Within PET-OMat-S (machine-learned potential), HfTiTe10 [No. 38] (remark: doubtful: it includes the strain energy of another functional's geometry) is found to have a formation energy of -0.39 eV per atom.
Measurements on CuO (monoclinic, C2/c) find a formation enthalpy of -157.3 kJ/mol. Within DFT-PBEsol, copper(II) oxide (CuO) [No. 186] (remark: doubtful) is found to have a formation energy of -0.48 eV per atom.
Experiment gives Ta3N5 (Cmcm) a formation enthalpy of -849.8 kJ/mol (powder, high-temperature oxide melt drop solution calorimetry). tantalum(V) nitride (Ta3N5) [No. 63] was studied in DFT (LDA) (remark: doubtful: it includes the strain energy of another functional's geometry), where its formation energy equals -1.65 eV per atom.
In the lab, GeSb2Te4 (phase not stated) shows a formation enthalpy of -92 kJ/mol. GeSb2Te4 [R3m] was studied in DFT (LDA) (remark: doubtful: it includes the strain energy of another functional's geometry), where its formation energy equals -0.08 eV per atom.
Within rVV10, HfZrTiN3 [No. 44] (remark: doubtful: it includes the strain energy of another functional's geometry) is found to have a formation energy of -1.73 eV per atom.
Mg3CdH2F6 [No. 12] was studied in DFT-PBEsol, where its formation energy equals -2.44 eV per atom.
A sheet of CrNbSe4 [P2/m] (1 layer) was studied in rev-vdW-DF2, where its formation energy equals -0.56 eV per atom.
Ta6CN2 [No. 149] was studied in DFT-PBEsol, where its formation energy equals -0.94 eV per atom.
Experimentally, NiSi (Pnma) has a formation enthalpy of -85.3 kJ/mol (298 K). nickel monosilicide (NiSi) [No. 59] was studied in DFT-PBEsol, where its formation energy equals -0.55 eV per atom.
Ge2Sb4SeTe7 [Cm] was studied in SevenNet-0 (machine-learned potential) (remark: doubtful: it includes the strain energy of another functional's geometry), where its formation energy equals -0.15 eV per atom.
GeScSbSe4 [No. 160] was studied in PBE+D2 (remark: doubtful: it includes the strain energy of another functional's geometry), where its formation energy equals -0.44 eV per atom.
Ti3NiSi4 [Pm] was studied in DFT (LDA) (remark: doubtful: it includes the strain energy of another functional's geometry), where its formation energy equals -0.62 eV per atom.
Within PET-OMat-S (machine-learned potential), CuPt-ordered Ga2AsSb is found to have a formation energy of -0.21 eV per atom.
Within PBE+D3(BJ), an ultrathin sheet of BiVC2 [No. 156] (1 layer) is found to have a formation energy of 0.89 eV per atom.
Within DFT-r2SCAN, PdSe2 [Pa-3] is found to have a formation energy of -0.29 eV per atom.
Ti5NiPd2Si8 [No. 6] was studied in MACE-MPA-0 (machine-learned potential), where its formation energy equals -0.53 eV per atom.